Computed values

| Compound | Symmetry | Case | Theory | Remark | Result | experimental value |
|---|---|---|---|---|---|---|
| RhGa | P213 | -1% (001) biaxial strain | DFT-r2SCAN | - | atomic volume 14 Å³ per atom | unstrained RhGa (Pm-3m): volume 13.55 Å³/atom (diffraction) |
| W2CoPt9 | P4/mmm | - | DFT-PBEsol | - | total magnetic moment per atom 0.1 Bohr magnetons per atom | - |
| MoRh3Al2 | P4/mmm | +1.5% uniaxial deformation along [001] | r2SCAN-L | doubtful: the average over energy may be far from the value at the Fermi level itself, and can even change the other way | near-Fermi-level density of states (DOS, window half-width ≈ 0.2 eV) 0.420 states/eV per atom | - |
| C2N2Se3 | Pnma | - | HSE06+D3(BJ) | without LO-TO splitting | highest Γ-point phonon frequency 2251 1/cm | highest zone-centre phonon 2130 cm⁻¹ (powder, ATR FT-IR) |